r2SCAN+rVV10 predicts that KRbTe<sub>2</sub> (P-62m, hexagonal) has a volume per atom of 44 A^3/atom.
r2SCAN+rVV10 gives PdPt3Si4S4 (R3) a volume per atom of 16 A^3/atom.
r2SCAN meta-GGA gives AcZn<sub>2</sub> (Imma, orthorhombic) a volume per atom of 24 A^3/atom.
In the lab, O2Te (P42/mnm) shows a volume of 14.50 Å³/atom (diffraction). r2SCAN meta-GGA predicts that rutile-type O<sub>2</sub>Te has a volume per atom of 14 A^3/atom.
r2SCAN+rVV10 gives GaSi<sub>3</sub>Te<sub>9</sub>Tl<sub>4</sub> (R-3m, rhombohedral) a volume per atom of 35 A^3/atom.
r2SCAN+rVV10 gives AlNaTe<sub>3</sub> (Pnma, orthorhombic) a volume per atom of 33 A^3/atom.
r2SCAN meta-GGA gives CoFe<sub>3</sub>Sc<sub>2</sub> (P4<sub>3</sub>32, cubic) a volume per atom of 14 A^3/atom.
r2SCAN meta-GGA predicts that LaLuSc2O6 (Pmc21) has a volume per atom of 13 A^3/atom.
r2SCAN+D4 predicts that BrF<sub>2</sub>Sb (Cmc2<sub>1</sub>, orthorhombic) has a volume per atom of 23 A^3/atom.
r2SCAN meta-GGA gives CuPd<sub>2</sub>Sr<sub>3</sub> (P-3m1, trigonal) a volume per atom of 26 A^3/atom.
r2SCAN+rVV10 predicts that La2SiAs (Cmcm) has a volume per atom of 28 A^3/atom.
DFT (PBEsol) gives CaLa3In2 (P4/mmm) a volume per atom of 30 A^3/atom.